First-principles data

* ordered K<sub>2</sub>NaAs<sub>0.5</sub>P<sub>0.5</sub> in P-6m2: M08-HX theoretical bandgap energy 2.45 eV
* Mo<sub>2</sub>WRu<sub>3</sub>Ni<sub>6</sub> in C2/m: HISS theoretical bandgap energy 0.00 eV
* ZnCdAl2Br8 in P1, on the lattice of ZnCdAl2Cl8: DD-r2SCANH theoretical bandgap energy 4.72 eV
* RbGaGe in P63/mmc: rSCAN theoretical bandgap energy 0.37 eV
* Ti<sub>3</sub>Al in I4/mmm, in the Ti<sub>3</sub>In lattice: HISS theoretical bandgap energy 0.00 eV [observed: unstrained Ti3Al (P63/mmc): band gap = 0 eV (metallic, no gap)]
* SrBi<sub>2</sub>O<sub>6</sub> in P-31m, pressure: 6 GPa: MVS theoretical bandgap energy 2.45 eV [observed: SrBi2O6 (PbSb2O6 type, P-31m) at ambient pressure: band gap = 1.93 eV]
* PtN<sub>2</sub> in Pa-3, under uniaxial strain of -0.75% in the [001] direction: sX-LDA theoretical bandgap energy 1.80 eV
* Zn<sub>7</sub>S<sub>3</sub>SeTe<sub>3</sub> in R3m: r2SCAN0+SOC theoretical bandgap energy 1.87 eV
* ordered AlAs<sub>0.5</sub>Sb<sub>0.5</sub> in R3m: HSE06 theoretical bandgap energy 1.15 eV
* 8H-SiC, +3% strain along the [0001] axis, no transverse cell relaxation: DD-r2SCANH theoretical bandgap energy 2.86 eV [observed: unstrained SiC (8H, P63mc): band gap = 2.86 eV (indirect, exciton gap)]
* In3PSb2 in Pmm2: CAM-B3LYP (remark: doubtful) theoretical bandgap energy 2.15 eV
* ordered Rb<sub>1.25</sub>Li<sub>0.75</sub>O in P-43m: DD-RSH-CAM theoretical bandgap energy 4.17 eV
* CaAuP in P6<sub>3</sub>/mmc: HSE06 theoretical bandgap energy 0.00 eV
* Y<sub>2</sub>Ag<sub>3</sub> in I4/mmm, in the Sc<sub>2</sub>Ag<sub>3</sub> lattice: HISS theoretical bandgap energy 0.00 eV
* ordered BeGe<sub>0.5</sub>Si<sub>0.5</sub>P<sub>2</sub> in I-4: evGW@r2SCAN theoretical bandgap energy 1.86 eV
* B1 HfN, under uniaxial strain of -2.4% in the [111] direction: HSE06 theoretical bandgap energy 0.00 eV [observed: unstrained HfN (Fm-3m): band gap = 0 eV (a metal, no gap)]
* Hf4CN2 in I4/mmm: HSE06 theoretical bandgap energy 0.00 eV
* InSb<sub>2</sub>Te in P-1, under biaxial strain of -1% in the (010) plane: optB88-vdW theoretical bandgap energy 0.00 eV
* MgTe in F-43m, +2.4% biaxial strain in the (001) plane, other dimensions held: DD-RSH-CAM theoretical bandgap energy 3.34 eV [observed: unstrained MgTe (zincblende, F-43m): band gap = 3.4 eV (direct, low temperature)]
* Rb<sub>2</sub>ZrCl<sub>6</sub> in R-3, under biaxial strain of +2.4% in the (11-20) plane: v2-sregTM theoretical bandgap energy 3.67 eV
* SnSi<sub>2</sub>O<sub>6</sub> in Ima2: HSE06 theoretical bandgap energy 5.20 eV
* hcp Mg: HSE12s theoretical bandgap energy 0.00 eV [observed: band gap = 0 eV (a metal, no gap)]
* Al2In2N2PAs in Pmm2, +2% biaxial strain in the (100) plane, other dimensions held: r2SCAN+D4 theoretical bandgap energy 0.00 eV
* AlB2N3 in P3m1, at 2.5 GPa: v2-sregTM theoretical bandgap energy 3.22 eV